DFT results

a calculation of Ce³⁺'s light (PBEsol ΔSCF and a learned potential's force constants) run on Ca2(PF6)2ClF in P-1 finished: width of each of the two Ce³⁺ emission bands at 300 K = 159 meV
a calculation of Ce³⁺'s light (PBEsol ΔSCF and a learned potential's force constants) run on Sr₃H₁₀B₂F₂ in C2/m finished: width of each of the two Ce³⁺ emission bands at 300 K = 382 meV
a calculation of Ce³⁺'s light (PBEsol ΔSCF and a learned potential's force constants) run on SrBaP₂O₇ in Cmc2₁ finished: width of each of the two Ce³⁺ emission bands at 300 K = 218 meV
a calculation of Ce³⁺'s light (PBEsol ΔSCF and a learned potential's force constants) run on Y₂Si₃O₃N₄ in P-42₁m finished: width of each of the two Ce³⁺ emission bands at 300 K = 222 meV
a calculation of Ce³⁺'s light (PBEsol ΔSCF and a learned potential's force constants) run on calcium difluoride (CaF₂) in Fm-3m finished: width of each of the two Ce³⁺ emission bands at 300 K = 124 meV